When a sheet of Ti2S3Se (on the lattice of Hf2S3Se) is calculated with DFT (PBEsol) (remark: doubtful: the cells may differ in a second way, such as a distortion that only some of them made, so their differences needn't come from the stated change), the VBM depth below vacuum is 6.00 eV.
We ran SevenNet-l3i5 (machine-learned potential) on NiCo₃Fe₄ [Pmm2] and found that its average volume per atom is 11.1 A^3/atom.
We ran DFT (PBE) on Fe₂CaS₄ [I4₁/amd] (at a pressure of 6 GPa) and found that its net magnetic moment μ is 0.00 Bohr magnetons per atom.
When Li₂Na₂OSe [R3̄m] is calculated with DFT (PBE), the average volume per atom is 18.2 A^3/atom.
We ran r2SCAN meta-GGA on fluorite CdF₂ [Fm3̄m] and found that its lowest zone-center optical phonon frequency (negative if imaginary) is 223.9 cm⁻¹, its mean electronic dielectric constant ε∞ is 2.647, its n∞ (orientational average) is 1.627 and its linear birefringence (e-ray index minus o-ray index) is 0.000. As measured, it has an electronic permittivity of 2.4 (fluorite, 80 K) and a refractive index of 1.56 (C1 (fluorite), at 589 nm).
When TiWS₃Se [P3m1] is calculated with PBE+D3(BJ), the average volume per atom is 18.5 A^3/atom.
We ran DFT (PBE) on SiO2 [Fd-3m] (+1.2% uniaxial strain along [001]) and found that its average volume per atom is 17.4 A^3/atom. As measured, unstrained SiO2 (Fd-3m) has a volume of 15.04 Å³/atom (diffraction).
When NbTaO₅ [Pmc2₁] (uniaxial [100] strain of -4.5%, laterally clamped) is calculated with DFT (PBE), the effective mass of electrons is 0.58 m0.